When Ba₂LaTaO₆ in R3̄ (-2.25% [0001] uniaxial strain) is calculated with DFT-PBE, the average Poisson strain is 0.628 %.

We ran DFT-PBEsol on MoPt in P-6m2 (-3% biaxial strain in the (0001) plane, other dimensions held) (remark: doubtful: differences from other cells or methods may come from unequal k-meshes, smearings or other settings; without LO-TO splitting) and found that its ω_max(Γ) is 240 1/cm.

When ordered W₀.₅Mo₀.₅Se₂ in Pmma (+1% (100) biaxial strain) is calculated with DFT-PBEsol, the theoretical lowest direct bandgap is 1.104 eV. As measured, unstrained W0.5Mo0.5Se2 (alloy, P63/mmc) has a smallest direct gap of 1.6 eV (80 K, reflectance).

When K₂La₂Ti₃O₁₀ in I4/mmm (-0.8% (110) biaxial strain) is calculated with DFT-PBE, the cell parameter a is 3.901 Å, the c lattice constant is 29.81 Å, the crystal density is 4.829 g/cc, the mean nearest-neighbor separation is 2.075 Å, the minimum first-shell coordination distance d_min of Ti is 1.757 Å and the d_max from Ti to its first coordination shell is 1.951 Å. Measurements on unstrained K2La2Ti3O10 (Ruddlesden-Popper type, I4/mmm) find a = 3.877, c = 29.824 Å.

When CuAu-I ordered Ga₀.₅In₀.₅As in P4̄m2 (+1% (001) biaxial strain) is calculated with DFT-PBEsol (remark: without LO-TO splitting), the ω_max(Γ) is 232 1/cm.

When a sheet of FeBr₂ is calculated with DFT-PBE, the mean nearest-neighbor separation is 2.623 Å, the separation of the outermost nuclei along the surface normal is 2.992 Å, the cell parameter a is 3.732 Å and the average of the 4 shortest interatomic distances from the Fe site is 2.623 Å.

We ran PET-MAD-S 1.6 (machine-learned potential) on ferroelectric LiTaO₃ in R3c (-1% [112̄0] uniaxial strain) and found that its total energy per atom referenced to zero strain is 0.674 meV/atom and its uniaxial stress σ (positive in tension) is -2.061 GPa.

When Pb₃S₂Se in P3̄m1 is calculated with DFT-PBEsol, the lowest q = 0 optical phonon frequency ν_opt (minus sign if imaginary) is 45.40 1/cm.

We ran DFT-PBEsol on SrTi₂B₂O₇ in R32 (-1.5% [112̄0] uniaxial strain) and found that its cell parameter a is 5.108 Å, its c lattice constant is 25.09 Å, its crystal density is 2.817 g/cc, its mean nearest-neighbor separation is 1.584 Å, its minimum first-shell coordination distance d_min of Ti is 1.813 Å and its d_max from Ti to its first coordination shell is 1.949 Å.

When TiNbN₂ in P6̄m2 (+1% [0001] uniaxial strain) is calculated with DFT-PBEsol, the DOS near E_F (about ±0.2 eV) is 0.442 states/eV per atom, the avg. Fermi velocity v_F is 3.742 10⁵ m/s, the total energy per atom referenced to zero strain is 1.761 meV/atom and the uniaxial stress σ (positive in tension) is 5.894 GPa.

We ran DFT-PBE on ordered Si₀.₅Sn₀.₅ in P3̄m1 (remark: without LO-TO splitting) and found that its ω_max(Γ) is 368 1/cm.

When Pb2ZrTiO6 in R3m is calculated with DFT-PBEsol, the mean atomic volume is 13 Å3/atom.

We ran PBE+rVV10L on Pd in Im-3m and found that its mean atomic volume is 15 Å3/atom. Measurements on Pd (Fm-3m) find a volume of 14.75 Å³/atom (diffraction).

When LuTe in Fm3̄m (in the LuSe lattice) is calculated with DFT-PBE, the K_0 is 151 GPa.

We ran DFT-PBE on PbTiCO in P3m1 (remark: doubtful: it includes the strain energy of another functional's geometry) and found that its formation energy is -0.5 eV per atom.

When IrO2 in Pa-3 is calculated with revPBE, the mean atomic volume is 10 Å3/atom. Measurements on IrO2 (P42/mnm) find a volume of 10.68 Å³/atom (diffraction).

When ordered Al₀.₂₅Ga₀.₇₅P in P4̄3m (-1.5% (001) biaxial strain) is calculated with PET-OMAD-S (machine-learned potential), the mean atomic volume is 20 Å3/atom.

When a sheet of ordered Hf₀.₅Zr₀.₅SSe (biaxial in-plane strain ε = +2%) is calculated with PET-OMat-S+D3(BJ) (machine-learned potential), the lowest q = 0 optical phonon frequency ν_opt (minus sign if imaginary) is 50.02 1/cm.

When NbMoV₂O₈ in Pmmm (-1.6% (001) biaxial strain) is calculated with DFT-PBE, the mean atomic volume is 11 Å3/atom.

When NbAs in P63/mmc is calculated with DFT-PBE, the K_0 is 158 GPa. As measured, NbAs (tetragonal, I41md) has a bulk modulus of 179.6 GPa (powder, 300 K, high-pressure XRD).

When Cu₆Ir₃Pt in P6̄m2 is calculated with DFT (LDA), the mean atomic volume is 13 Å3/atom.

We ran rSCAN on hcp Zn in P63/mmc and found that its mean atomic volume is 15 Å3/atom. When it is measured, the volume is 15.21 Å³/atom (diffraction).

We ran vdW-DF on ordered Ge₀.₇₅Si₀.₂₅ in P4̄m2 (sheared by +4.5% between the [100] and [001] axes) (remark: without LO-TO splitting) and found that its ω_max(Γ) is 369 1/cm.

When ordered Ga₀.₂Al₀.₈P in Cm (+1% (001) biaxial strain) is calculated with DFT-PBEsol, the cell parameter a is 12.94 Å, the lattice constant b is 3.903 Å, the c lattice constant is 9.455 Å, the crystal density is 2.676 g/cc, the mean nearest-neighbor separation is 2.371 Å and the minimum first-shell coordination distance d_min of Al is 2.371 Å.